DFT results

Crystal; Space group; Method; Remark; Result; measured
orthorhombic lanthanum iron oxide; Pnma, orthorhombic; r2SCAN+rVV10; -; "largest atomic moment 3.79 μB; magnetisation 0.00 T; lead of parallel spins over the best other order -320 meV per magnetic atom"; ordered moment = 3.9 μB (orthorhombic perovskite, for Fe), saturation magnetisation = 0.00829 T (orthoferrite (perovskite), 298 K, weak net moment of canted antiferromagnet)
YCoSn; Pnma, orthorhombic; PBEsol; the magnetic order is undecided; "largest atomic moment 0.42 μB; magnetisation 0.00 T; size of the spin polarisation at Fermi level 0.0 %; lead of parallel spins over the best other order -3 meV per magnetic atom"; -
LiMnNiSi; P-3m1; r²SCAN; -; "largest atomic moment 3.43 μB; magnetisation 0.81 T; size of the spin polarisation at Fermi level 43 %; lead of parallel spins over the best other order 13 meV per magnetic atom"; -
K5PdSb2; R-3m, rhombohedral; r²SCAN; the magnetic order is undecided; "largest atomic moment 0.26 μB; magnetisation 0.00 T; size of the spin polarisation at Fermi level 0.0 %; lead of parallel spins over the best other order -1 meV per magnetic atom"; -
CoFeO2(OH)2; Pm, monoclinic; r2SCAN+rVV10; -; "largest atomic moment 3.74 μB; magnetisation 0.00 T; lead of parallel spins over the best other order -49 meV per magnetic atom"; -
Li5Mn4O10; P1, triclinic; r²SCAN; -; "largest atomic moment 3.13 μB; magnetisation 0.00 T; lead of parallel spins over the best other order -14 meV per magnetic atom"; -
Na5Ca3Mn2Se10; C2/m, monoclinic; r²SCAN; the magnetic order is undecided; "largest atomic moment 3.44 μB; magnetisation 0.13 T; size of the spin polarisation at Fermi level 42 %; lead of parallel spins over the best other order 3 meV per magnetic atom"; -
RbCo2F6; Imma, orthorhombic; r2SCAN+U; -; "largest atomic moment 3.12 μB; magnetisation 0.09 T; lead of parallel spins over the best other order -51 meV per magnetic atom"; -
Cs2Fe2O3Se; P-6m2; r²SCAN; -; "largest atomic moment 3.39 μB; magnetisation 0.00 T; lead of parallel spins over the best other order -541.7 meV per magnetic atom"; -
Mn2Mo3O11; C2, monoclinic; r2SCAN+U; -; "largest atomic moment 4.07 μB; magnetisation 0.00 T; lead of parallel spins over the best other order -4.4 meV per magnetic atom"; -
KPdRuF7; C2/c, monoclinic; r²SCAN; -; "largest atomic moment 1.33 μB; magnetisation 0.00 T; lead of parallel spins over the best other order -14 meV per magnetic atom"; -
TaMnCo2As2; Pmn2_1, orthorhombic; PBE; -; "largest atomic moment 3.21 μB; magnetisation 0.55 T; size of the spin polarisation at Fermi level 47 %; lead of parallel spins over the best other order 118.1 meV per magnetic atom"; -